Compound; Space group; System; Functional; Remark; Volume [Å³/atom]; experiment
antifluorite Li2S; Fm-3m; at 20 GPa; WC; -; 11.7; Li2S (Fm-3m) at ambient pressure: volume = 15.62 Å³/atom (diffraction)
BN; P-6m2; -2% biaxial strain parallel to (0001); GFN1-xTB (tight binding); -; 8.9; unstrained BN (F-43m): volume = 5.91 Å³/atom (diffraction)
zinc-blende GaP; F-43m; at 1 GPa; PBE+D3; doubtful; 20.2; GaP (F-43m) at ambient pressure: volume = 20.24 Å³/atom (diffraction)
NbWCo6; P-6m2; -; PBE; -; 11.7; -
Rb2IF; P4/mmm; -; PBEsol; -; 39.5; -
Zr2Ga; I4/mcm; -; PBE; -; 20.5; volume = 20.39 Å³/atom (diffraction)
AlBP2; P-4m2; +2% uniaxial strain along [100]; PBE+D3; -; 16.0; -
CSi3; R3m; -; SCAN; -; 14.6; -
Ag4Br3Cl; Pm-3m; -; PBEsol; -; 22.2; -
NaSbF6; Fm-3m; -1.5% [111] uniaxial strain; PET-OMat-S (machine-learned potential); -; 18.9; unstrained NaSbF6 (Fm-3m): volume = 17.13 Å³/atom (diffraction)
Zr2N2S; P-3m1; at 8 gigapascals; PET-OMAD-S (machine-learned potential); -; 13.6; Zr2N2S (P-3m1) at ambient pressure: volume = 14.43 Å³/atom (diffraction)
L12 ScPd3; -; -; PBEsol; -; 15.3; volume = 15.50 Å³/atom (diffraction)
zinc-blende CdTe; F-43m; +2.4% biaxial strain parallel to (001); PBEsol; -; 34.8; unstrained CdTe (F-43m): volume = 34.01 Å³/atom (diffraction)
ε-Ti2N; -; -; r2SCAN; -; 12.3; volume = 12.37 Å³/atom (diffraction)
NbTa2VC4; P4/mmm; -; r2SCAN; -; 10.7; -
WNbC2; Pmm2; -; PET-MAD-S 1.6 (machine-learned potential); -; 11.1; -
MoSb; P-6m2; -; LAK; -; 20.4; -
CsCl-type NiBe; -; -; PBE; -; 8.9; -
rock-salt KCl; -; -; PBE; -; 32.0; volume = 31.08 Å³/atom (298 K, diffraction)
antifluorite Na2Se; -; +3% biaxial strain parallel to (001); r2SCAN+D3(BJ); -; 26.4; unstrained Na2Se (Fm-3m): volume = 26.31 Å³/atom (diffraction)
rutile MgF2; -; at 4 gigapascals; PBEsol; -; 10.6; MgF2 (P42/mnm) at ambient pressure: volume = 10.73 Å³/atom (diffraction)
wurtzite MgSe; -; at 1.5 gigapascals; LDA; -; 24.6; -
1T-LiTiS2; -; -; r2SCAN; -; 15.9; volume = 16.03 Å³/atom (diffraction)
ordered Si0.5Sn0.5; P63mc; +0.75% biaxial strain parallel to (0001); PBEsol; -; 27.2; -
PtAg3; Pmmm; -; LDA; -; 15.7; -
GaBAs2; R3m; -; LAK; -; 18.9; -
HfSiC2; R3m; +1.2% biaxial strain in the (0001) plane; r2SCAN; -; 13.3; -
InBP2; R-3m; -; r2SCAN; -; 15.9; -
CdAlInSe4; I-4; -; LDA; -; 25.4; -
RbKBr2; P4/mmm; -; PBE+D4; -; 39.4; -
body-centered cubic K; -; -2% [110] uniaxial strain; PBEsol; -; 71.4; unstrained K (Im-3m): volume = 72.23 Å³/atom (78 K, diffraction)
MoP; P-6m2; -0.5% uniaxial strain along [11-20]; PBE; -; 14.5; unstrained MoP (P-6m2): volume = 14.35 Å³/atom (diffraction)